Simulation summary

With r²SCAN, we obtain for a Cd-for-Ta substitution (Cd_Ta) (4-fold site) in pentatantalum trisilicide [Fmmm] (1 out of 20) a density of states N(E) averaged over approximately EF ± 0.4 eV of 0.355 states/eV per atom. Calculations on Zr2MgTi5Ru4 [Imma] (far pair) with r²SCAN yield a density of states N(E) averaged over approximately EF ± 0.4 eV of 0.694 states/eV per atom and a binding energy Eb of the defect pair (negative for attraction) of 0.079 eV. With HSE, we obtain for Ti4Co3Ni [Amm2] a computed VBM–CBM gap of 0.00 eV. Calculations on the (010) surface of Li2Ba2ZrS5 [C2/m] (8.0 Å film) with mTASK yield an EA of 1.82 eV. With HISS, we obtain for the barium trisulfide (100) surface [Aea2] (6.8 Å slab) a computed smallest direct gap of 2.750 eV. Experiment gives BaS3 (P-421m) an optical gap of 2.6 eV (give or take 0.1, at room temperature, from a Tauc plot of transmittance, on a polycrystalline film). Calculations on Ca4Zn2N2BiSb [Pm] with r²SCAN yield a directionally averaged hole effective mass (harmonic mean) of 0.159 mₑ, an isotropic shear modulus μ (Hill approximation) of 33.82 GPa, an E_VRH of 83.94 GPa, a mixing enthalpy with respect to P21/m Ca2ZnNBi and P21/m Ca2ZnNSb of 1.171 meV atom⁻¹, an isotropic Poisson ratio (VRH) of 0.241 and a polycrystalline longitudinal elastic wave velocity vl of 4.517 km/s. Calculations on a neutral Zn-site vacancy (V_Zn) (5-fold site) in BaPtZn3 [I4mm] (25-atom supercell, elemental reference states) with LDA (remark: doubtful: it includes the strain energy of another functional's geometry) yield an E_f of 0.49 eV. With GGA-PBEsol, we obtain for Ag2F5 [C2/c] an enthalpy of formation of -1.04 eV/atom.